DFT results

the (11-20) ZnAgAu2 surface (R-3m) (5.8 Å thick) was studied in HSE06, where its calculated band gap equals 0.00 eV.
Within r2SCAN, the (11-20) surface of BeZnTe2 (P3m1) (8.2 Å film) is found to have a calculated band gap of 2.56 eV.
Be2MgP2 (P-3m1) was studied in LDA, where its calculated band gap equals 0.93 eV.
the (100) PdYBC surface (P4/nmm) (9.3 Å thick) was studied in HSE06, where its calculated band gap equals 0.00 eV.
the (001) In2NiCa surface (Cmcm) (15.0 Å thick) was studied in AM05, where its calculated band gap equals 0.00 eV.
Within BEEF-vdW, InAg6Ni3Sb (Cm) is found to have a calculated band gap of 0.00 eV.
Within HSE06, Ga2ZnMg3Y6 (Cm) is found to have a calculated band gap of 0.00 eV.
the (110) AuTiZr2 surface (P4/mmm) (6.6 Å thick) was studied in r2SCAN, where its calculated band gap equals 0.00 eV.
Within HSE06, the (110) CsCl-type thorium monoantimonide surface (8.1 Å thick) is found to have a calculated band gap of 0.00 eV.
Within r2SCAN, Al3Ni2CoZrHf2 (Amm2) is found to have a calculated band gap of 0.00 eV.
Within HSE06, Sn2Au4La3 (C2/m) is found to have a calculated band gap of 0.00 eV.
Ac2MgO4 (I4/mmm) was studied in HSE06, where its calculated band gap equals 3.86 eV.
Co2Pt2Cu (Imm2) was studied in HSE06, where its calculated band gap equals 0.00 eV.
Within HSE06, the (10-10) β-tricalcium dinitride surface (3.5 Å thick) is found to have a calculated band gap of 0.96 eV. In experiments on bulk Ca3N2 (α, anti-bixbyite, Ia-3), the band gap is 1.55 eV.
the (110) ordered Ta0.8Nb0.2Mo surface (P4/mmm) (4.5 Å thick) was studied in HSEsol, where its calculated band gap equals 0.00 eV.
The (11-20) surface of SrAl2 (P6/mmm) (6.9 Å film) was studied in r2SCAN, where its calculated band gap equals 0.00 eV.
Within HSE06, the (110) Al2PdPt2Zr3Mg surface (Amm2) (3.5 Å thick) is found to have a calculated band gap of 0.18 eV.
Within r2SCAN, the (11-20) Sn2Ni2Cu3Ag surface (R-3m) (6.4 Å thick) is found to have a calculated band gap of 0.00 eV.
Within PBEsol, TiFeAl2 (F-43m) is found to have a calculated band gap of 0.56 eV.
molybdenum dioxydichloride (Cc) was studied in r2SCAN, where its calculated band gap equals 2.35 eV.
Within HSE06, the (010) surface of KLiO (Cmce) (9.5 Å film) is found to have a calculated band gap of 2.91 eV.
A (11-20) film of TiSe (about 8 Å thick, with Te for the outermost Se) was studied in MS1, where its calculated band gap equals 0.00 eV.
Pd8Pt2Rh (C2/m) was studied in HSE06, where its calculated band gap equals 0.00 eV.
the (10-10) Zn5Pd surface (P-62m) (8.2 Å thick) was studied in r2SCAN, where its calculated band gap equals 0.00 eV.
Within HSE06, the (010) Zn6MnMg surface (Amm2) (8.3 Å thick) is found to have a calculated band gap of 0.00 eV.
the (101) Ru3NbGe2 surface (P4/mmm) (11.4 Å thick) was studied in mBEEF, where its calculated band gap equals 0.00 eV.
Within HSE06, BaGeOsO6 (P312) is found to have a calculated band gap of 1.53 eV.
Within HISS, the (010) Al4Cu2Co surface (Cm) (4.1 Å thick) is found to have a calculated band gap of 0.00 eV.
Within HSE06, SrPdP (I41md) is found to have a calculated band gap of 0.00 eV.
Sb2SeTe2 (C2/m) was studied in HSE06+D3, where its calculated band gap equals 0.30 eV. In the lab, Sb2SeTe2 (alloy, R-3m) shows a band gap of 0.24 eV (300 K, infrared transmission).
The (101) surface of HfTiSi (P4/nmm) (9.9 Å film) was studied in HSE06, where its calculated band gap equals 0.00 eV.
Within HSE06, the (101) indium(II) telluride surface (I4/mcm) (10.8 Å thick) (remark: doubtful: the gap is so narrow that the bands may be crossed or inverted) is found to have a calculated band gap of 0.14 eV. Measurements on bulk InTe (I4/mcm) find a band gap of 0.22 eV (polycrystal, optical absorption).